{"compound": "gray antimony (Sb)", "system": "(0001) plane strained biaxially by -1.5%", "method": "PET-OMAD-S (machine-learned potential)", "volume per atom [Å3/atom]": 29.3, "experiment": "unstrained Sb (R-3m): volume = 30.14 Å³/atom (diffraction)"}
{"compound": "rutile GeO2", "space_group": "P42/mnm", "system": "at 9 GPa", "method": "PBEsol+D3(BJ)", "volume per atom [Å3/atom]": 9.1, "experiment": "GeO2 (P42/mnm) at ambient pressure: volume = 9.21 Å³/atom (diffraction)"}
{"compound": "orthorhombic GaAlNAs", "space_group": "Pmm2", "method": "GGA-PBE", "volume per atom [Å3/atom]": 16.6}
{"compound": "orthorhombic SnWO5", "space_group": "Pmc21", "system": "(100) plane strained biaxially by +1.6%", "method": "MACE-MPA-0 (machine-learned potential)", "remark": "doubtful: it relaxed to a cell whose proportions differ from the given one's by over 8%", "volume per atom [Å3/atom]": 20.4}